Computed values

formula; symmetry; theory; remark; calculated bandgap [eV]; experimental value
BIn₃O₆; P6₃/m; DFT-r2SCAN; -; 2.48; -
Cu₂Ge₅P₈Zn; I4̄m2; r²SCAN+rVV10; -; 0.00; -
Pb2MnTeO6; R3; r²SCAN+U; -; 2.12; -
Ge₂O₅Pt; Pnma; DFT-HSE06; -; 2.72; -
BNTe3; P321; DFT-HSE06; without spin-orbit coupling; 0.43; -
B₂KNbO₆; R3̄; DD-r²SCANH with spin-orbit coupling; -; 5.83; -
BaF₆Ni; R3̄m; DFT-HSE06; -; 4.02; -
Ag₃NaSe₆Ti₂; P31m; DFT-HSE06; -; 1.09; -
CaMg₃O₁₂Ti₄; R3; DFT-HSE06; -; 5.23; -
LiMgN₄ScW; Pc; DFT-r2SCAN; -; 2.51; -
Mo4SiO8; F-43m; r²SCANh; -; 1.84; -
wurtzite HgS; -; DFT-HSE06; -; 0.46; HgS (P3221): band gap 2.0 eV
H₃Rh; C2/m; r²SCAN+rVV10; -; 0.00; -
GeI₃Rb; R3m; r²SCAN+rVV10; -; 3.26; -
BeO₃Si; Cc; DD-RSH-CAM; -; 10.25; -
AlO₅ScTi; Pnma; DFT-HSE06; -; 4.75; -